First-principles data

1. Zr4In2CN (P-3m1, #164), in the Ti4In2CN lattice: PBEsol density of states within about 0.2 eV of the Fermi level 0.332 states/eV per atom
2. W2MoS4Se2, 2D sheet, strained -1.5% along both in-plane axes: PBEsol mean distance to the nearest neighbour 2.413 Å, height between the outermost atoms 3.334 Å, shortest distance from W to its first shell of neighbours 2.382 Å, longest distance from W to its first shell of neighbours 2.511 Å
3. InGaAlP3 (P3m1, #156): PBEsol (remark: doubtful) static dielectric constant 12.5
4. NbSnS4 (P-6m2, #187): PBE+D3(BJ) density 4.701 g/cm³, mean distance to the nearest neighbour 2.537 Å, lattice constant a 3.442 Å, lattice constant c 11.70 Å, mean distance from the Nb site to its 6 nearest neighbours 2.499 Å
5. BaAl2HfO6 (P4/mmm, #123): PBEsol electron effective mass 0.53 m_e
6. zinc-blende gallium antimonide (F-43m, #216), +2% biaxial (001) strain at constant perpendicular cell length: LDA (remark: without LO-TO splitting) highest zone-center phonon 219 cm-1 [measured: GaSb (F-43m): highest zone-centre phonon 226 cm⁻¹ (by Raman scattering, on a bulk sample)]
7. alpha-tin monoxide, (001) plane strained biaxially by +1%: PBE+D3(BJ) (remark: without LO-TO splitting) highest zone-center phonon 434 cm-1
8. Cu3Au-type MnNi3: r2SCAN density 8.588 g/cm³, mean distance to the nearest neighbour 2.509 Å, lattice constant a 3.548 Å, mean distance from the Ni site to its 12 nearest neighbours 2.509 Å [measured: a = 3.593 Å (L1_2)]
9. Si3Ge3N8 (Pm), +1.5% shear strain between [100] and [010]: HSE06@PBE computed band gap 4.57 eV
10. rock-salt LaP (Fm-3m): PBEsol shear modulus (Hill average) 46.43 GPa, Young's modulus (Hill average) 116.2 GPa, elastic constant C11 180.8 GPa, elastic constant C12 26.40 GPa, elastic constant C44 32.61 GPa, Poisson's ratio (Hill average) 0.251
11. GaBAsP (R3m): r²SCAN+rVV10 formation energy -0.20 eV/atom
12. alpha-quartz silica (P3_221, #154), at 4.5 gigapascals: GW (G0W0@PBE) computed band gap 9.32 eV [measured: SiO2 (quartz, P3121) at ambient pressure: band gap 9.0 eV (approximate)]